Computed values

We ran PET-OMAD-S (machine-learned potential) on tetragonal molybdenum boride MoB (I4₁/amd) and found that its volume per atom is 10 A^3/atom. When it is measured, the volume is 10.23 Å³/atom (diffraction). When ZrHfTiGeO8 (Pm) is calculated with revPBE (remark: doubtful: it includes the strain energy of another functional's geometry), the E_f is -2.7 eV atom⁻¹.